{"compound": "BaRhSbO6", "space_group": "P-31c", "method": "r²SCAN", "density [g/cm³]": 5.483, "mean distance to the nearest neighbour [Å]": 2.047, "lattice constant a [Å]": 5.273, "lattice constant c [Å]": 11.52, "mean distance from the Sb site to its 6 nearest neighbours [Å]": 1.996}
{"compound": "ordered Ga0.5Al0.5N", "space_group": "Cm, No. 8", "method": "r²SCAN", "hole mass (harmonic mean over directions) [m_e]": 0.649}
{"compound": "Cu2STe", "space_group": "R3m", "system": "at 4.5 GPa", "method": "MACE-MPA-0 (machine-learned potential)", "volume [Å³ per atom]": 20.0}
{"compound": "Cu5Al4", "space_group": "I4/mmm, No. 139", "system": "-3% uniaxial deformation along [100]", "method": "rSCAN", "density of states within about 0.2 eV of the Fermi level [states/eV per atom]": 0.284}
{"compound": "Pb2Hg2SeTe3", "space_group": "P-4m2", "method": "LAK", "formation energy [eV per atom]": -0.16}
{"compound": "C3H3BrO2", "space_group": "Cmc2_1, No. 36", "experiment": "volume 12.60 Å³/atom (291 K, diffraction)", "method": "PBEsol+D4", "volume [Å³ per atom]": 11.6}
{"compound": "Zn2InSb2", "space_group": "I4/mmm, No. 139", "system": "biaxially strained by -2.4% in the (110) plane", "method": "vdW-DF-cx", "density of states within about 0.2 eV of the Fermi level [states/eV per atom]": 0.367, "energy relative to the unstrained cell [meV/atom]": 4.055, "mean in-plane stress, positive in tension [GPa]": -1.252}
{"compound": "ordered Fr4Zr0.5Ti0.5Te4", "space_group": "Amm2, No. 38", "method": "HSE", "theoretical smallest direct gap [eV]": 2.607}
{"compound": "silicon dioxide", "space_group": "I4_1/amd, No. 141", "method": "DFT-LDA", "energy relative to the Pa-3 structure [meV/atom]": -253.3}
{"compound": "double perovskite BYNO", "system": "+2.4% biaxial strain in (001), no Poisson relaxation", "method": "r²SCAN", "remark": "doubtful", "mean electron effective mass [electron masses]": 0.76}
{"compound": "ZnInGaSe3Te", "space_group": "P1, No. 1", "system": "+2.4% uniaxial deformation along [100]", "method": "PET-OMAD-S (machine-learned potential)", "energy relative to the unstrained cell [meV/atom]": 1.532, "uniaxial stress, positive in tension [GPa]": 0.783}
{"compound": "LaRhPdSbAs", "space_group": "P4/nmm, No. 129", "system": "biaxially strained by -3% in the (001) plane", "method": "GGA-PBEsol", "remark": "doubtful", "density of states within about 0.2 eV of the Fermi level [states/eV per atom]": 0.432}
{"compound": "CsUTiTe5", "space_group": "Pmma, No. 51", "system": "+2.4% biaxial strain in (001), no Poisson relaxation", "method": "r²SCAN", "net magnetic moment [μB per atom]": 0.26}
{"compound": "FeCo3Pt4Ni6", "space_group": "Pm, No. 6", "method": "r²SCAN", "net magnetic moment [μB per atom]": 1.04}
{"compound": "Mg2Zn3Se3Te2", "space_group": "R3m", "system": "at 1 GPa", "method": "evGW0@PBEsol", "theoretical band gap [eV]": 1.69}
{"compound": "ZnSnSSe", "space_group": "P6_3mc, No. 186", "system": "biaxially strained by +1% in the (0001) plane", "method": "rev-vdW-DF2", "volume [Å³ per atom]": 27.0}
{"compound": "NbFe2Al", "space_group": "P4/mmm, No. 123", "method": "GGA-PBEsol", "remark": "without LO-TO splitting", "highest zone-center phonon frequency [cm⁻¹]": 395}
{"compound": "TiMo5", "space_group": "P-3m1, No. 164", "method": "RPA@r2SCAN", "formation energy [eV per atom]": -0.10}
{"compound": "LiIn3As2S2", "space_group": "P-4m2, No. 115", "method": "GGA-PBEsol", "remark": "without LO-TO splitting", "highest zone-center phonon frequency [cm⁻¹]": 382}
{"compound": "iron(II) carbodiimide", "space_group": "P-6m2, No. 187", "method": "PBEsol+DMFT", "theoretical band gap [eV]": 1.21}
{"compound": "LaFeO3", "space_group": "Imma", "system": "+1.6% biaxial strain in the (001) plane, other dimensions held", "method": "HSE", "remark": "doubtful", "theoretical band gap [eV]": 1.93}
{"compound": "brookite (titania)", "experiment": "TiO2 (anatase, I41/amd): electron mass 1 m_e (single crystal)", "method": "DFT-LDA", "mean electron effective mass [electron masses]": 1.23}
{"compound": "Li2AgF3", "space_group": "P-3m1", "method": "EV93", "remark": "doubtful", "hole mass (harmonic mean over directions) [m_e]": 3.257}
{"compound": "Cs2LaRuO6", "space_group": "Fm-3m, No. 225", "method": "MACE-MPA-0 (machine-learned potential)", "longitudinal speed of sound in a polycrystal [km/s]": 4.814, "transverse speed of sound in a polycrystal [km/s]": 2.476, "elastic Debye temperature [K]": 323.1}
{"compound": "Ta2HfGe3C6", "space_group": "P3m1, No. 156", "method": "r²SCAN", "bulk modulus [GPa]": 180}
{"compound": "La2OSeF2", "space_group": "R-3m, No. 166", "system": "under 4 GPa", "method": "r²SCAN", "change in volume [%]": -3.670}
{"compound": "BaSbO3", "space_group": "C2/m, No. 12", "method": "DFT-LDA", "remark": "doubtful: it includes the strain energy of another functional's geometry", "formation energy [eV per atom]": -2.36}
{"compound": "YPt2Sb", "space_group": "P63/mmc", "method": "PET-OMat-S (machine-learned potential)", "bulk modulus [GPa]": 118}
{"compound": "Co3Cu3Al2", "space_group": "Amm2, No. 38", "method": "PET-OMat-S (machine-learned potential)", "bulk modulus [GPa]": 151}
{"compound": "H3Se2", "space_group": "P1, No. 1", "method": "rev-vdW-DF2", "density [g/cm³]": 3.175, "mean distance to the nearest neighbour [Å]": 1.502, "lattice constant a [Å]": 4.208, "lattice constant b [Å]": 5.521, "lattice constant c [Å]": 7.554, "mean distance from the Se site to its first shell of neighbours [Å]": 1.504}
{"compound": "Pt4Mn3Fe", "space_group": "I4/mmm, No. 139", "method": "r²SCAN", "remark": "not the ground state", "formation energy [eV per atom]": -0.58}
{"compound": "Cu3Se2", "space_group": "R32", "system": "+3.6% biaxial strain in the (0001) plane, other dimensions held", "method": "GGA-PBEsol", "density of states within about 0.2 eV of the Fermi level [states/eV per atom]": 0.743, "energy relative to the unstrained cell [meV/atom]": 21.21, "mean in-plane stress, positive in tension [GPa]": 5.386}